Calculated properties

PBE+D3(BJ) run on body-centered tetragonal OZn finished: GH = 32.38 GPa, polycrystalline Young's modulus (Hill) = 89.44 GPa, energy relative to zinc blende = 26.73 meV atom⁻¹, Hill-averaged Poisson ratio = 0.381, isotropic aggregate VP = 5.603 km s⁻¹ [experiment: OZn (P63mc): Young's modulus = 123 GPa, Poisson's ratio = 0.345 (isotropic average of measured elastic constants), longitudinal speed of sound = 6.33 km/s; OZn (zincite, P63mc): shear modulus = 44.2 GPa (polycrystal, 298 K, 99% dense, ultrasonic interferometry)]
r2SCAN+rVV10 run on γ-InSe in R3m (remark: without LO-TO splitting) finished: maximum zone-center phonon frequency (no LO-TO splitting) = 228 cm^-1 [experiment: highest zone-centre phonon = 227 cm⁻¹ (gamma (layered), Raman)]
DFT-PBEsol run on BiFe2O6Ti in R3, at 6 gigapascals (remark: not the ground state) finished: length of lattice vector a = 5.252 Å, unit-cell edge length c = 13.87 Å, mass density = 6.982 g/cc, average nearest-neighbour interatomic distance = 1.965 Å, minimum first-shell coordination distance d_min of Fe = 1.932 Å, maximum first-shell Fe–neighbour separation r_max = 2.135 Å
MEAM (force field) run on CoCrMn2 in Pmm2 finished: bulk modulus B0 = 164 GPa